First-principles data

Mg6IrRh2Cu3 (space group C2/m) by HSE06 → mean atomic volume 15.0 Å³/atom
anticotunnite Na2S by r2SCAN+D3(BJ)-ATM → mean atomic volume 20.6 Å³/atom [expt.: Na2S (Fm-3m): volume = 23.39 Å³/atom (diffraction)]
LiCuGa2Se3S (space group P1) by r2SCAN+rVV10 → mean atomic volume 21.3 Å³/atom
Pt3Ag2Cu (space group P-3m1), uniaxially strained by +1% along [11-20] by HSE12s → mean atomic volume 15.3 Å³/atom
NbVB8 (space group C2/m) by HSE06 → mean atomic volume 8.4 Å³/atom
L10 NiFe (space group P4/mmm), uniaxially strained by +1.5% along [100] by PBEsol → mean atomic volume 10.9 Å³/atom [expt.: unstrained NiFe (P4/mmm): volume = 11.49 Å³/atom (diffraction)]
Cd3Zn3S2Se4 (space group P3m1) by PBEsol → mean atomic volume 24.0 Å³/atom
TiMoCAs (space group P-6m2) by r2SCAN-L → mean atomic volume 13.3 Å³/atom
Ca3Zn2Ga (space group P4/mmm), (100) in-plane biaxial strain of +0.5% by HISS → mean atomic volume 25.5 Å³/atom
Ca2La4Sn2CN (space group I4/mmm) by HISS → mean atomic volume 26.5 Å³/atom
CrB-type NbB, (001) in-plane biaxial strain of +0.8% by PBEsol → mean atomic volume 11.4 Å³/atom [expt.: unstrained NbB (Cmcm): volume = 11.39 Å³/atom (diffraction)]
TaVMoRu (space group P4mm) by HSE06 → mean atomic volume 14.9 Å³/atom
Si3C (space group R3m) by GFN1-xTB (tight binding) → mean atomic volume 16.3 Å³/atom
MgBe2SeS2 (space group Cc), uniaxially strained by +1.2% along [001] by SG4 → mean atomic volume 17.6 Å³/atom
AuRhS2 (space group R-3m) by PBEsol → mean atomic volume 18.5 Å³/atom
CaTlSeBr (space group R3m) by LDA → mean atomic volume 28.7 Å³/atom